Computed values

We ran HSEsol on In<sub>2</sub>O(PO<sub>4</sub>) in #2 and found that its theoretical min. direct gap is 3.73 eV, its crystallographic density D<sub>x</sub> is 5.78 g/cm3 and its ΔE vs. competing phases is -11 meV per atom.
When Gd<sub>2</sub>Mo<sub>2</sub>O<sub>7</sub> in #227 (element: O) is calculated with the filling of voids (a learned potential's choice of filling), the incorporated O content x (atoms/f.u.) is 0.5.
When UV<sub>2</sub>O<sub>6</sub> in #162 is calculated with r2SCAN, the net spin moment is 0.44 μB/atom.
We ran G0W0@r2SCAN (with r2SCAN's spin-orbit coupling added) on Bi<sub>16</sub>SiO<sub>19</sub>(SO<sub>3</sub>)<sub>7</sub> in #1 and found that its theoretical spin-orbit-corrected G0W0 minimum direct gap is 3.66 eV and its theoretical energy difference between the lowest direct and fundamental quasiparticle gaps (G₀W₀ including spin–orbit coupling) is 0.10 eV.
We ran r2SCAN on TiVRe<sub>2</sub> (1 1 0) in #225 and found that its surface energy per unit area is 3.27 J/m^2.
We ran PBEsol on Ti<sub>3</sub>O<sub>4</sub> in #139 and found that its E<sub>f</sub> is -2.91 eV/atom.
We ran r2SCAN+rVV10 on ordered Hf<sub>0.5</sub>Ti<sub>0.5</sub>O<sub>2</sub> (0 1 2) in #18 and found that its surface energy per unit area is 1.52 J/m^2.
We ran r2SCAN on CrPd<sub>8</sub> (3 0 1) in #139 and found that its adsorption energy of the undissociated H<sub>2</sub>S molecule with the r²SCAN meta-GGA is -0.86 eV.
When BaMg<sub>2</sub>O<sub>3</sub> in #36 (treated as non-magnetic) is calculated with r2SCAN, the E<sub>f</sub> is -2.81 eV/atom.
When Rb<sub>4</sub>SiS<sub>4</sub> in #137 is calculated with r2SCAN+rVV10, the net spin moment is 0.00 μB/atom.
When Si on the Al site (Si<sub>Al</sub>) in Al<sub>2</sub>WO<sub>6</sub> in #162 is calculated with the study of a defect in HSE06 (with r2SCAN's lattice and size correction), the deepest defect level from the nearest band edge (HSE06) is 0.63 eV and the HSE06 silicon donor ionization energy is 0.63 eV.
We ran r2SCAN, against HSE06's band edges on Ag on the Zn site (Ag<sub>Zn</sub>) in wurtzite zinc oxide and found that its acceptor level above the VBM is 1.44 eV and its depth of the defect's deepest level from the nearer band edge is 1.09 eV.
When LaSc<sub>5</sub>Rh<sub>4</sub> in #123 is calculated with r2SCAN+rVV10, the E<sub>f</sub> is -0.83 eV/atom.
We ran r2SCAN on Ba<sub>24</sub>Pt<sub>3</sub>Ti<sub>20</sub>O<sub>69</sub>(CO<sub>3</sub>) in #156 and found that its crystallographic density D<sub>x</sub> is 6.15 g/cm3, its ΔE vs. competing phases is 27 meV per atom and its E<sub>coh</sub> per atom is 6.24 eV/atom.
We ran r2SCAN on Dy<sub>3</sub>Mn<sub>2</sub>Co<sub>7</sub> (01-12) in #166 and found that its surface energy per unit area is 1.76 J/m^2.
We ran r2SCAN+rVV10 on ordered Ba<sub>2</sub>Sn<sub>0.875</sub>Si<sub>0.125</sub>S<sub>4</sub> in #1 and found that its mean atomic volume is 28.5 Å³ per atom.
When V2Ru3Si in Cmmm is calculated with r2SCAN, the crystallographic density D<sub>x</sub> is 9.20 g/cm3, the ΔE vs. competing phases is 23 meV per atom, the E<sub>coh</sub> per atom is 6.00 eV/atom and the Fermi-level density of states is 0.53 per eV per atom.
We ran r2SCAN on Ag<sub>3</sub>SbS<sub>4</sub> in #121 and found that its bulk modulus B<sub>0</sub> is 54 GPa.
We ran r2SCAN+rVV10 on Zr<sub>3</sub>InS (1 3 0) in #63 and found that its work function is 3.99 eV.
When SnTe<sub>5</sub> (0 1 0) in #10 is calculated with r2SCAN+rVV10, the surface energy per unit area is 0.41 J/m^2.
When a neutral Sc monovacancy (V<sub>Sc</sub>) in ScRuZn<sub>2</sub> in #225 is calculated with r2SCAN, the change in net magnetic moment per vacancy is 0.00 μ_B.
When a neutral Al monovacancy (V<sub>Al</sub>) in calcite-type aluminum orthoborate (Al-rich limit) is calculated with r2SCAN, the formation energy E<sub>f</sub> is 14.24 eV.
When Fe on the vanadium site (Fe<sub>V</sub>) in scheelite-type yttrium orthovanadate is calculated with the study of a defect (r2SCAN, against HSE06's band edges), the ΔE<sub>f</sub> of the defect at midgap under optimal growth conditions for its formation is 1.47 eV.
When ZrPd<sub>4</sub>Au<sub>4</sub> (1 1 0) in #139 is calculated with r2SCAN (remark: on (110), S next to Au and Pd, H to Au, Pd and Zr), the dissociative chemisorption energy of H<sub>2</sub>S with fragments on neighbouring sites at the r²SCAN level is -0.72 eV.
We ran HSEsol on ZnBeTe<sub>2</sub> in #115 and found that its E<sub>f</sub> is -0.52 eV/atom.
When cubic zirconium carbide (1 0 0) is calculated with PET-MAD, on structures that it relaxed and DFT didn't (remark: on (100), next to C and Zr), the E<sub>a</sub>(H<sub>2</sub>(g) dissociative adsorption, MLIP//MLIP) is 0.43 eV, the E<sub>TS</sub> for H<sub>2</sub> dissociation (relaxed and evaluated with an ML potential) is 0.43 eV and the MLIP energy of adjacent coadsorbed H<sub>2</sub> fragments (MLIP-relaxed structures) is 0.09 eV.
We ran r2SCAN on NaMgBO<sub>3</sub> in #15 and found that its crystallographic density D<sub>x</sub> is 2.97 g/cm3, its ΔE vs. competing phases is -5 meV per atom and its E<sub>coh</sub> per atom is 5.54 eV/atom.
We ran HSE06 on LiCrSi2O6 in C2/c and found that its maximum on-site magnetic moment is 2.41 μ_B, its saturation magnetisation μ_0M_s is 0.00 T and its energy change from FM to the most stable non-FM ordering is -2 meV per magnetic atom. In experiments on LiCrSi2O6 (monoclinic pyroxene, low-temperature, P21/c), the ordered moment is 2.06 μB (powder, for Cr, neutron diffraction).
When Ag<sub>2</sub>CdSiSeS<sub>3</sub> in #7 is calculated with HSE06, the E<sub>f</sub> is -0.55 eV/atom.
We ran r2SCAN+rVV10 on L12 titanium trialuminide in #221 and found that its net spin moment is 0.00 μB/atom.
We ran r2SCAN+rVV10 on PtCr<sub>2</sub>O<sub>8</sub> in #147 and found that its crystallographic density D<sub>x</sub> is 4.86 g/cm3, its ΔE vs. competing phases is 45 meV per atom and its E<sub>coh</sub> per atom is 4.69 eV/atom.
When B<sub>4</sub>PF<sub>9</sub> in #62 is calculated with r2SCAN, the net spin moment is 0.00 μB/atom.